First-principles data

Within r²SCAN, InP (indium phosphide) (+0.8% [110] uniaxial strain) is found to have a volume per atom of 25.9 Å3/atom. When unstrained InP (F-43m) is measured, the volume is 25.27 Å³/atom (diffraction).

3R-NbSe₂ was studied in optB88-vdW, where its volume per atom equals 22.4 Å3/atom. Measurements on it find a volume of 21.62 Å³/atom (diffraction).

Within HSE06+D3(BJ), 1T-SiTe₂ (+1% [112̄0] uniaxial strain) is found to have a volume per atom of 25.4 Å3/atom.

Ti₂PtAl₃ intermetallic (space group P3m1) was studied in PBEsol, where its volume per atom equals 16.0 Å3/atom.